First-principles data

1. hexagonal RhRu5 (P-6m2), neutral nitrogen interstitial, 54-atom supercell, Rh-rich conditions: HSE06 (remark: doubtful: it includes the strain energy of another functional's geometry) ΔE_f 1.99 eV
2. orthorhombic calcium orthostannate (Pbam), zirconium substitutional on tin, 1 in every 4 substituted: HSE06 calculated maximum bandgap in the neighbourhood of the Fermi energy 4.605 eV, calculated occupied-unoccupied gap 4.605 eV; vs lab value: undoped Ca2SnO4 (Pbam): band gap = 5.05 eV
3. orthorhombic Mn2FeV3Ge2N2 (Fmm2): PBEsol (remark: doubtful) DOS within ~0.4 eV of E_F 0.840 states/eV per atom, spin polarization near the Fermi level -1.37 %, largest single-site spin moment (m_max) 1.875 μ_B, alloy formation enthalpy from the I4/mcm parent compounds Fe2MnGeN and V2MnGeN -3.592 meV per atom
4. monoclinic Mo10Ta (C2/m): r2SCAN average volume per atom 15.8 Å^3/atom
5. CuPd2Hf, (100)-oriented film, thickness ≈ 8 Å, indexed as {110} in the underlying tetragonal cell, Ni substituted for the outermost Cu: HSE06 DOS within ~0.2 eV of E_F 0.506 states/eV per atom
6. Co3Ni (P-6m2): PET-OMat-S (machine-learned potential) average volume per atom 10.8 Å^3/atom
7. hexagonal BiMg5 (P-62m), (10-10) slab, thickness t = 19.2 Å: HSE06 WF 3.43 eV
8. rhombohedral In2Zn3Se6 (R3), mercury substitutional on indium (site 2 of 2), 1 in every 6 substituted: HSE06 (remark: doubtful: it includes the strain energy of another functional's geometry) substitution energy E_sub 2.22 eV
9. rhombohedral Al5Mo (R-3c), iron substitutional on aluminum (next to 9 Al and 3 Mo), 10% Fe doping: r2SCAN DOS within ~0.4 eV of E_F 0.373 states/eV per atom, spin polarization near the Fermi level -12.28 %, total spin moment m_s of the cell 3.535 μ_B, largest single-site spin moment (m_max) 2.810 μ_B
10. AgTlSn2Cl6 (P1), neutral Sn vacancy (6-fold site), 30-atom cell, from the pure elements: HSE06 (remark: doubtful: it includes the strain energy of another functional's geometry) ΔE_f 1.24 eV
11. CuAu2Ta, (110)-oriented film, ~8 Å thick, outermost Au replaced by Pd: PBEsol mean nearest-neighbour (NN) spacing 2.619 Å, vertical distance between the top and bottom atoms 6.106 Å, d_NN between a substituted site and the rest of the film 2.557 Å
12. PtN2 (Pa-3), Ta substituting for Pt, 1 in 8: PBEsol total spin moment m_s of the cell 0.935 μ_B, largest single-site spin moment (m_max) 0.501 μ_B
13. cubic CuMoTi2 (Fm-3m), (1 1 0) slab, thickness t = 6.5 Å: HSEsol WF 4.44 eV
14. trigonal Mg6SeS2Te3 (P31m): PBEsol mean electronic dielectric constant ε_∞ 5.118, long-wavelength index of refraction (isotropic average) 2.262
15. Zr6N5O (C2/m), (010) surface, 9.7 Å film: BLYP WF 2.60 eV
16. CrB-type YGe (Cmcm): HSE12s+SOC DOS within ~0.2 eV of E_F 0.405 states/eV per atom, mean magnitude of the group velocity on the Fermi surface 5.755 10⁵ m/s
17. orthorhombic SnW2Ta (Ama2): PBEsol average volume per atom 16.9 Å^3/atom
18. monoclinic AlCdAgTe3 (Cm), (0 1 0) slab, thickness t = 6.6 Å: r²SCAN+D4 surface energy σ 0.38 J m⁻²
19. tetragonal ordered InAs0.5Sb0.5 (P4/nmm), sulfur substitutional on arsenic, 1 in every 8 substituted: LDA (remark: doubtful: it includes the strain energy of another functional's geometry) substitution energy E_sub -0.54 eV
20. V12NiSi3 (Pmmm), neutral Si vacancy (site 2 of 2), 32-atom cell: LDA DOS within ~0.4 eV of E_F 1.212 states/eV per atom
21. trigonal CuMgS2 (P3m1), (11-20) slab, thickness t = 3.8 Å: PBEsol+DMFT calculated energy band gap 0.00 eV
22. rhombohedral ordered Mg0.5Cd0.5Se0.5Te0.5 (R3m), (11-20) slab, thickness t = 11.0 Å: HSE06 ionization potential 5.99 eV
23. tetragonal Au4NiY5 (P4/mmm), (1 0 1) slab, thickness t = 10.3 Å: AM05 (remark: doubtful: it includes the strain energy of another functional's geometry) surface energy σ 1.48 J m⁻²
24. tetragonal NbHf2CN2 (I4mm), (1 1 0) slab, thickness t = 11.2 Å: r²SCAN+SOC DOS within ~0.2 eV of E_F 0.293 states/eV per atom
25. CsBeCuS2 (Cmme), Ga substituting for Be, 1 in 8: PBEsol substitution energy E_sub 1.93 eV
26. PdF3 (P321): PET-MAD-S 1.6 (machine-learned potential) ΔE_f -1.40 eV/atom; vs lab value: PdF3 (R-3): formation enthalpy = -482 kJ/mol, or -1.25 eV/atom
27. cubic silicon (Ia-3), substitutional zinc, 1 in every 64 substituted: LDA (remark: doubtful: it includes the strain energy of another functional's geometry) substitution energy E_sub 0.74 eV
28. tetragonal RhMnTiHf (P4mm), (1 1 0) slab, thickness t = 8.7 Å: PBEsol WF 4.34 eV
29. Rb2CdPb (Cmcm), In substituting for Pb, 1 in 8: HSE06 (remark: doubtful) calculated maximum bandgap in the neighbourhood of the Fermi energy 0.397 eV, calculated occupied-unoccupied gap 0.397 eV
30. monoclinic Ru2Ag3LiO6 (C2/m), (0 1 0) slab, thickness t = 4.4 Å: PBEsol+SOC WF 5.33 eV
31. orthorhombic BiSrAs (Cmcm), (0 0 1) slab, thickness t = 10.8 Å: r2SCAN WF 3.69 eV
32. BaRh2Ge2 (I4/mmm), (101) surface, 11.8 Å film: HISS WF 4.06 eV